According to PBEsol, LaMn4Al8 (I4/mmm) has a net spin moment of 0.65 Bohr magnetons per atom. According to GW (G₀W₀@PBE), BaCaTi2O6 (P4mm) ((001) in-plane biaxial strain of -3%) has a calculated energy gap of 3.45 eV. At the LDA level, SiSn (P63mc) ((0001) in-plane biaxial strain of +0.5%) (remark: without LO-TO splitting) shows a highest Γ-point phonon frequency of 347 cm⁻¹. At the PBE level, wurtzite CdTe (P63mc) shows an elastic tensor component C33 of 63.28 GPa, an elastic tensor component C44 of 11.34 GPa, a Poisson's ratio νH in the Hill approximation of 0.332, a polycrystalline longitudinal sound velocity of 3.102 km/s, an aggregate shear-wave velocity VS of 1.555 km/s and a θD from the mean sound velocity of 157.3 K. Measurements on CdTe (F-43m) find a Debye temperature of 160 K (calorimetric, limit T to 0 K). Measurements on CdTe (zincblende, F-43m) find a Poisson's ratio of 0.41, a longitudinal speed of sound of 3.4 km/s (300 K) and a transverse speed of sound of 1.7 km/s (300 K). At the PET-OMat-S (machine-learned potential) level, La5Pb3C (P63/mcm) shows a mean atomic volume of 31.3 A^3/atom. According to LDA, Ti4TeS3 (P-6m2) (shear strain of +1.5% between the [1-100] and [11-20] directions) has a density of states within about 0.2 eV of the Fermi energy of 0.663 states/eV per atom. At the optB88-vdW level, ZnSnSb2 (I-42d) (at 2 GPa) shows a mean atomic volume of 31.4 A^3/atom. According to LDA, Al4HfZrC5 (R3m) ((11-20) in-plane biaxial strain of -3%) has a density of states within about 0.4 eV of the Fermi energy of 0.159 states/eV per atom. According to PBEsol, Ga3AlN4 (P3m1) (+1% biaxial strain in the (0001) plane, other dimensions held) has an average electron effective mass of 0.21 m_e. At the HSE06@PBE level, B5AlP4As2 (Cm) shows a calculated minimum direct band gap of 2.194 eV. At the PBE level, Cu (copper) shows a density of states within about 0.4 eV of the Fermi energy of 0.318 states/eV per atom, a Hill-averaged shear modulus GH of 51.18 GPa, a Young's modulus (Voigt–Reuss–Hill average) of 136.8 GPa, a frequency of the highest optical mode at Γ in the computed cell of 238.3 cm⁻¹, a Poisson's ratio νH in the Hill approximation of 0.337 and a polycrystalline longitudinal sound velocity of 4.859 km/s. Experiment gives Cu (Fm-3m) a shear modulus of 48 GPa (polycrystal, 293 K), a Young's modulus of 129.8 GPa (fcc), a Poisson's ratio of 0.343 (annealed) and a longitudinal speed of sound of 5.01 km/s (approximate). At the HSE06 level, SnO2 (stannic oxide) (P3121) shows a calculated minimum direct band gap of 3.431 eV. When SnO2 (tetragonal, P42/mnm) is measured, the band gap is 3.6 eV. According to PW91, HfTi2NbN4 (P2/m) (P = 4 GPa) has a density of states within about 0.2 eV of the Fermi energy of 0.426 states/eV per atom. At the LDA (VWN) level, NbW3S7Se (P3m1) (+2% [1-100] uniaxial strain) shows a density of states within about 0.4 eV of the Fermi energy of 0.192 states/eV per atom. At the LDA level, IrAg (R-3m) shows a mean atomic volume of 14.9 A^3/atom. At the MACE-MPA-0 (machine-learned potential) level, SnNbO3 (Pm-3m) shows a Hill-averaged shear modulus GH of 44.82 GPa, a Young's modulus (Voigt–Reuss–Hill average) of 124.7 GPa, an elastic tensor component C11 of 283.2 GPa, an elastic tensor component C12 of 144.3 GPa, an elastic tensor component C44 of 33.19 GPa and a Poisson's ratio νH in the Hill approximation of 0.391. At the vdW-DF-C09 level, In3AsSb2 (Imm2) shows a mean atomic volume of 32.9 A^3/atom. According to PBE+D3(BJ), WMoS2Se2 (Cm) (+2.4% [001] uniaxial strain) has an average electron effective mass of 0.65 m_e. According to AM05, Ag2In2Sb (Cm) has a formation enthalpy of 0.07 eV/atom. According to PBE, B2 HfOs has a mean atomic volume of 17.2 A^3/atom. Experiment gives HfOs (Pm-3m) a volume of 16.99 Å³/atom (diffraction). According to r²SCAN, LuIn3 (Pm-3m) (on the lattice of LaIn3) (remark: without LO-TO splitting) has a highest Γ-point phonon frequency of 107 cm⁻¹. According to rVV10, TaVSn2S6TeSe (P3m1) ((0001) in-plane biaxial strain of +0.8%) has a density of states within about 0.4 eV of the Fermi energy of 0.411 states/eV per atom, a spin polarisation of the electronic states near the Fermi level of 38.77 %, a maximum local spin moment of 1.173 μB, a strain energy of 1.276 meV atom⁻¹ and a ⟨σ∥⟩ (tension positive) of 1.041 GPa. At the SevenNet-0 (machine-learned potential) level, SiCO4 (P2) (+4.5% (001) biaxial strain, out-of-plane dimension fixed) shows a strain energy of 24.66 meV atom⁻¹ and a ⟨σ∥⟩ (tension positive) of 8.274 GPa. At the LDA level, SnSi3Ge4 (Pmm2) ((001) in-plane biaxial strain of +2%) shows a softest optical mode frequency at q = 0 (negative if unstable) of 59.31 cm⁻¹. At the PBEsol level, rhombohedral KO3I (R3m) shows a formation enthalpy of -1.10 eV/atom. In the lab, KO3I (P1) shows a formation enthalpy of -121.7 kcal/mol. According to PBEsol, TiTaAl4 (Imma) has a mean atomic volume of 15.7 A^3/atom. According to PBEsol, CrNbN2 (R-3m) (P = 20 GPa) has a mean atomic volume of 8.9 A^3/atom. At the PET-OMat-S (machine-learned potential) level, TiNb2N3 (C2/m) shows a bulk elastic modulus of 275 GPa. According to rVV10, Au (gold) (Im-3m) has a density of states within about 0.2 eV of the Fermi energy of 0.299 states/eV per atom and a mean magnitude of the group velocity on the Fermi surface of 13.55 10⁵ m/s. According to PBE+D3(BJ), InTe (indium(II) telluride) (P-6m2) ((0001) in-plane biaxial strain of -0.75%) has a hole conductivity effective mass (directional harmonic mean) of 0.109 m_e, a strain energy of 1.018 meV atom⁻¹ and a ⟨σ∥⟩ (tension positive) of -0.477 GPa. Measurements on unstrained InTe (tetragonal, I4/mcm) find a hole mass of 0.26 m_e. According to LAK, HfNbN2 (R-3m) has a density of states within about 0.2 eV of the Fermi energy of 0.318 states/eV per atom and a mean magnitude of the group velocity on the Fermi surface of 8.464 10⁵ m/s. At the PBE level, TiMo (Cmmm) (+1% [010] uniaxial strain) shows a density of states within about 0.2 eV of the Fermi energy of 1.188 states/eV per atom, a mean magnitude of the group velocity on the Fermi surface of 4.439 10⁵ m/s, a strain energy of 0.605 meV atom⁻¹ and a uniaxial stress (+ tensile, − compressive) of 1.529 GPa.